Computed values

Mn2HgS2Te (space group Imm2, #44)
functional: MACE-MPA-0 (machine-learned potential)
remark: not the ground state
volume: 26.7 Å³/atom

CaGa4O7 (space group C2/c, #15), +0.8% uniaxial strain along [100]
functional: MACE-MPA-0 (machine-learned potential)
volume: 14.1 Å³/atom
lab value: unstrained CaGa4O7 (C2/c): volume 13.36 Å³/atom (diffraction)

Fe4GaAlN2 (space group P-6m2, #187)
functional: optPBE-vdW
volume: 10.6 Å³/atom

TiCo6Al5 (space group Cmmm, #65)
functional: r2SCAN meta-GGA
volume: 11.5 Å³/atom

MgAg2SiTeSe3 (space group Cc)
functional: DFT (PBEsol)
volume: 26.2 Å³/atom

C51H33Cl3O4S4 (space group P1, #1), at 2 GPa
functional: PET-OMat-S+D3(BJ) (machine-learned potential)
volume: 9.7 Å³/atom
lab value: C51H33Cl3O4S4 (P1) at ambient pressure: volume 11.00 Å³/atom (150 K, diffraction)

CaPb2Te3 (space group Immm, #71)
functional: MACE-MPA-0 (machine-learned potential)
volume: 34.8 Å³/atom

Fe3Pd4 (space group R3, #146)
functional: EAM (force field)
volume: 13.5 Å³/atom

YRu3AlSn (space group P6_3/mmc, #194)
functional: MACE-MPA-0 (machine-learned potential)
volume: 18.2 Å³/atom

OsO2F4 (space group P6_1, #169), +1.5% biaxial strain in the (0001) plane
functional: DFT-LDA
volume: 12.0 Å³/atom

FeAsSe (space group P21/c)
functional: PET-OMat-S (machine-learned potential)
volume: 15.9 Å³/atom

Sr2RhZn (space group Amm2, #38)
functional: r2SCAN meta-GGA
volume: 28.3 Å³/atom